{"compound": "Cu2Ag3Co", "space_group": "C2/m", "method": "DFT (PBEsol)", "longitudinal speed of sound in a polycrystal [km/s]": 4.351, "transverse speed of sound in a polycrystal [km/s]": 1.921, "elastic Debye temperature [K]": 268.3}
{"compound": "CaLaTi2O6", "space_group": "R32", "system": "neutral Ca-on-La antisite, 40-atom cell", "method": "DFT (LDA)", "density of states within about 0.4 eV of the Fermi level [states/eV per atom]": 0.240}
{"compound": "PtFeTi2Sb2", "space_group": "I-42d", "method": "DFT (LDA)", "remark": "doubtful: it includes the strain energy of another functional's geometry", "formation energy [eV/atom]": -0.68}
{"compound": "BiAuPd2", "space_group": "Fm-3m", "system": "(110) slab, t_film = 9.3 Å", "method": "hybrid DFT (HSE06)", "remark": "doubtful", "density of states within about 0.2 eV of the Fermi level [states/eV per atom]": 0.359}
{"compound": "Zr5Si3", "space_group": "Fmmm", "system": "molybdenum on the zirconium site (14-fold site), on 1 of 20 sublattice sites", "method": "TM", "density of states within about 0.4 eV of the Fermi level [states/eV per atom]": 0.895}
{"compound": "Ti5O2", "space_group": "C2/c", "system": "(001) slab, t_film = 8.0 Å", "method": "DFT (LDA)", "density of states within about 0.2 eV of the Fermi level [states/eV per atom]": 0.923}
{"compound": "ZnSe", "space_group": "R3m", "system": "(11-20) surface, 8.0 Å film", "method": "DFT (PBEsol)", "electron affinity [eV]": 3.71, "observed": "ZnSe (cubic, F-43m): electron affinity = 4.09 eV"}
{"compound": "tau-AlMn", "space_group": "P4/mmm", "method": "DFT (r2SCAN)", "magnetic moment [μB/atom]": 1.35}
{"compound": "Ti2Zr3N5", "space_group": "I4/mmm", "system": "(001) slab, t_film = 11.1 Å", "method": "HSE03", "remark": "doubtful", "work function [eV]": 1.96}
{"compound": "MnCrSb2O8", "space_group": "Cmmm", "system": "neutral antisite manganese on the antimony sublattice, calculated in a cell of 24 atoms", "method": "hybrid DFT (HSE06)", "remark": "not the ground state", "calculated gap between filled and empty levels [eV]": 0.000, "net spin moment of the cell [μB]": 16, "largest spin moment on one atom [μB]": 3.606}
{"compound": "InSbSe3", "system": "lead on the indium site in a sheet, x_Pb = 25%", "method": "DFT (r2SCAN)", "height between the outermost atoms [Å]": 6.614, "mean distance from the doped site to its 6 nearest neighbours [Å]": 2.948, "change in area per atom [%]": 1.867}
{"compound": "RuMoHf2", "space_group": "P4/mmm", "system": "(110) slab, t_film = 9.1 Å", "method": "r²SCAN+SOC", "density of states within about 0.2 eV of the Fermi level [states/eV per atom]": 1.109}
{"compound": "NiFeHf6", "space_group": "I4/mmm", "system": "(100) slab, t_film = 8.9 Å", "method": "DFT (r2SCAN)", "surface energy [J/m2]": 1.79}
{"compound": "Sc2ZrPd3", "space_group": "P4/mmm", "method": "DFT (PBEsol)", "formation energy [eV/atom]": -0.80}
{"compound": "black ZnP2", "system": "gold on the phosphorus site (site 4 of 4), on 1 of 16 sublattice sites", "method": "DFT (LDA)", "remark": "doubtful: it includes the strain energy of another functional's geometry", "substitution energy [eV]": 2.02}
{"compound": "CsKLaBiSe4", "space_group": "P2/m", "method": "hybrid DFT (HSE06)", "formation energy [eV/atom]": -1.41}
{"compound": "Mg2Si", "space_group": "P-62m", "system": "neutral Si vacancy (site 1 of 2), 54-atom cell", "method": "DFT (PBEsol)", "density of states within about 0.4 eV of the Fermi level [states/eV per atom]": 0.246}
{"compound": "K3InBr4", "space_group": "I4/mmm", "system": "(100) surface, 6.5 Å film", "method": "DFT (LDA)", "electron affinity [eV]": 1.96}
{"compound": "hcp Co", "space_group": "P63/mmc", "method": "DFT (r2SCAN)", "magnetic moment [μB/atom]": 1.76, "observed": "saturation moment per atom = 1.716 μB (saturation value at 0 K)"}
{"compound": "AlFe2W", "space_group": "P4/mmm", "system": "(110) slab, t_film = 4.0 Å", "method": "optB86b-vdW", "remark": "doubtful: it includes the strain energy of another functional's geometry", "surface energy [J/m2]": 2.84}
{"compound": "ZrMnPt2", "system": "(100) film, about 8 Å thick, with Fe for the outermost Mn", "method": "hybrid DFT (HSE06)", "calculated band gap [eV]": 0.00}
{"compound": "SnAlBaH", "space_group": "P3m1", "system": "(11-20) slab, t_film = 4.6 Å", "method": "DFT (r2SCAN)", "electron affinity [eV]": 3.13}
{"compound": "LaFCl2", "space_group": "Cmcm", "method": "HSE06+D3", "lattice constant a [Å]": 4.157, "lattice constant c [Å]": 13.10, "density [g/cm³]": 3.877, "mean distance to the nearest neighbour [Å]": 2.691, "mean distance from F to its 3 nearest neighbours [Å]": 2.400}
{"compound": "ZnHgTe2", "space_group": "I-42d", "method": "DFT (r2SCAN)", "formation energy [eV/atom]": -0.38}
{"compound": "CsCuBr3", "space_group": "C2221", "system": "Ag substituting for Cu, 1 in 8", "method": "DFT (r2SCAN)", "calculated widest gap near the Fermi level [eV]": 3.121, "calculated gap between filled and empty levels [eV]": 0.294, "observed": "undoped CsCuBr3 (orthorhombic, face-sharing octahedral dimers, C2221): band gap = 1.8 eV (powder, 300 K, diffuse reflectance UV-Vis)"}
{"compound": "TiS2", "space_group": "I4/m", "system": "neutral missing titanium atom, calculated in a cell of 36 atoms", "method": "LAK", "calculated widest gap near the Fermi level [eV]": 1.015, "calculated gap between filled and empty levels [eV]": 1.015, "observed": "undoped TiS2 (1T, P-3m1): band gap = 0.17 eV"}
{"compound": "CuFeK2C6N6", "space_group": "P-1", "method": "DFT (r2SCAN)", "largest spin moment on one atom [μB]": 0.673}
{"compound": "CuPtRhNb", "space_group": "I-4m2", "system": "(100) slab, t_film = 3.9 Å", "method": "DFT (r2SCAN)", "mean distance to the nearest neighbour [Å]": 2.552, "distance between the film's outermost nuclei [Å]": 2.635, "shortest distance between two atoms [Å]": 2.434}
{"compound": "InRu4Nb3", "space_group": "R-3m", "system": "cobalt on the ruthenium site (next to 1 In, 7 Nb and 6 Ru), on 1 of 16 sublattice sites", "method": "DFT (PBEsol)", "density of states within about 0.4 eV of the Fermi level [states/eV per atom]": 0.763}
{"compound": "L12 Pt3In", "space_group": "Pm-3m", "system": "V substituting for In, 1 in 8", "method": "DFT (PBEsol)", "substitution energy [eV]": -0.84}
{"compound": "AlB2-type VB2", "space_group": "P6/mmm", "method": "DFT (LDA)", "density of states within about 0.4 eV of the Fermi level [states/eV per atom]": 0.402}
{"compound": "AlCu3Nb2", "space_group": "P6_3/mmc", "system": "(10-10) slab, t_film = 8.5 Å", "method": "HSE12s", "remark": "doubtful: it includes the strain energy of another functional's geometry", "surface energy [J/m2]": 1.95}